Calculated properties

According to OFR2, Pb3SnHgSe5 [R3m] has an E_form of -0.48 eV per atom.
At the r2SCAN level, HfZrNi2Au2Al2 [P3m1] shows an E_form of -0.64 eV per atom.
At the r2SCAN level, BaCa3O4 [Cmmm] shows an E_form of -3.03 eV per atom.
At the r2SCAN level, MnGe4Se5 [I4] (remark: not the ground state) shows an E_form of -0.29 eV per atom.
At the PBEsol level, LaTiZr6 [P-6m2] shows an E_form of 0.14 eV per atom.
According to PET-OMat-S (machine-learned potential), CsRbCd2SbP [P-3m1] has an E_form of -0.32 eV per atom.
According to rev-vdW-DF2, MnSeSN3Cl2 [P-1] has an E_form of -0.06 eV per atom.
According to LDA, Co2IrAl4 [R-3m] has an E_form of -0.65 eV per atom.
At the r2SCAN level, CuNb2Sb3 [P-4m2] shows an E_form of -0.22 eV per atom.
At the PBEsol level, Au3InBi [P3m1] shows an E_form of -0.05 eV per atom.
At the PBEsol+D3(BJ) level, C20H12As4S4 [C2/c] (remark: doubtful: it includes the strain energy of another functional's geometry) shows an E_form of 0.13 eV per atom.
At the LDA level, Fe2CuAlC [P4/mmm] shows an E_form of -0.10 eV per atom.
At the PET-MAD-S 1.6 (machine-learned potential) level, InScPt2Ga2 [P-3m1] shows an E_form of -0.80 eV per atom.
At the PET-OMat-S (machine-learned potential) level, LaIrPb2 [Cmcm] shows an E_form of -0.29 eV per atom.
According to r2SCAN, Pb4CdS3Se2 [I4/mmm] has an E_form of -0.65 eV per atom.
At the SevenNet-l3i5 (machine-learned potential) level, Na2RuBr6 [R-3] (remark: doubtful: it includes the strain energy of another functional's geometry) shows an E_form of -0.91 eV per atom.
According to BEEF-vdW, BaSrTi2O6 [R3m] has an E_form of -3.21 eV per atom.
According to r2SCAN+SOC, SnSi2 [Fm-3m] (remark: doubtful: it includes the strain energy of another functional's geometry) has an E_form of 0.91 eV per atom.
At the HSE06 level, La2LuAlO6 [I4/m] shows an E_form of -3.49 eV per atom.
According to PBEsol, Ni3Pd [I4/mmm] (spins ferromagnetic) has an E_form of 0.04 eV per atom.
At the SOGGA11 level, La3Cu2Zn4 [C2/m] (remark: doubtful: it includes the strain energy of another functional's geometry) shows an E_form of -0.29 eV per atom.
According to MS2, W2GaC [R-3m] (remark: doubtful: it includes the strain energy of another functional's geometry) has an E_form of 0.19 eV per atom.
In experiments on AgCNS (C2/c), the formation enthalpy is 88 kJ/mol (298 K). According to r2SCAN, orthorhombic AgCNS has an E_form of 0.17 eV per atom.
At the vdW-DF level, Ge6SnSe8 [R-3] (remark: doubtful: it includes the strain energy of another functional's geometry) shows an E_form of -0.16 eV per atom.
According to PBEsol, RbKNaSb [P-3m1] has an E_form of -0.42 eV per atom.
At the RPA@r2SCAN level, Sc2NiCu2 [I4/mmm] shows an E_form of -0.35 eV per atom.
At the PET-MAD-S 1.6 (machine-learned potential) level, YScN2 [C2] shows an E_form of -2.05 eV per atom.
According to rVV10, C10H4Cl2N4S4 [P21/c] has an E_form of 0.09 eV per atom.
According to BEEF-vdW, HgZn4S2Te3 [R3m] has an E_form of -0.44 eV per atom.
According to MACE-MPA-0 (machine-learned potential), Co11Si5 [Pm-3m] has an E_form of -0.32 eV per atom.
According to HSE06, UPTe [P4/nmm] (remark: doubtful: it relaxed to a cell whose proportions differ from the given one's by over 8%) has an E_form of -1.18 eV per atom.
At the PBEsol level, Sn5Ge3Si2 [Imm2] shows an E_form of 0.10 eV per atom.